DFT results

## Sc-Ir-Cu compound Sc3IrCu2 (P-3m1, No. 164)
r2SCAN results
net spin moment: 0.0 μ_B/atom

## titanium zinc oxide Ti3Zn2O (P4132, No. 213)
r2SCAN results
remark: the magnetic order is undecided
net spin moment: 0.3 μ_B/atom

## rubidium niobium oxide RbNb4O6 (P4/mmm, No. 123)
r2SCAN results
net spin moment: 0.0 μ_B/atom

## copper vanadium oxide CuVO2 (R-3m, No. 166)
r2SCAN results
remark: the magnetic order is undecided
net spin moment: 0.0 μ_B/atom

## CaLaFeVO6 (Pc, No. 7)
r2SCAN results
remark: the magnetic order is undecided
net spin moment: 0.4 μ_B/atom

## CuAu-ordered GaAlAs2 (P-4m2)
HSE06 results
net spin moment: 0.0 μ_B/atom

## La-Mg-In compound La3Mg7In4 (C2/m, No. 12)
r2SCAN+rVV10 results
net spin moment: 0.0 μ_B/atom

## EuLu2O4 (Pnma)
r2SCAN results
remark: the magnetic order is undecided
net spin moment: 0.0 μ_B/atom
observed: saturation moment per atom 1 μB (powder, in a saturating field, 1.8 K, SQUID magnetization to 5 T)

## Ca-Pd-Sn compound Ca2Pd2Sn (Fdd2, No. 43)
r2SCAN results
net spin moment: 0.0 μ_B/atom

## yttrium tin sulfide Y5SnS4 (I4/m, No. 87)
r2SCAN+rVV10 results
net spin moment: 0.0 μ_B/atom

## erbium osmium aluminum silicide Er2OsAl4Si2 (I4/mmm, No. 139)
r2SCAN results
remark: 4f moments left out
net spin moment: 0.0 μ_B/atom

## Cu2HgSiTe3Se (Cm, No. 8)
r2SCAN+rVV10 results
net spin moment: 0.0 μ_B/atom

## SrMg3SiN4 (I41/a, No. 88)
r2SCAN results
net spin moment: 0.0 μ_B/atom

## silver gold telluride AgAuTe (C2/m, No. 12)
r2SCAN+rVV10 results
net spin moment: 0.0 μ_B/atom

## Np-Ru-Ga compound NpRuGa2 (Cmcm, No. 63)
r2SCAN results
remark: the magnetic order is undecided
net spin moment: 0.9 μ_B/atom

## LiCr(CO3)2 (R-3, No. 148)
r2SCANh results
remark: the magnetic order is undecided
net spin moment: 0.3 μ_B/atom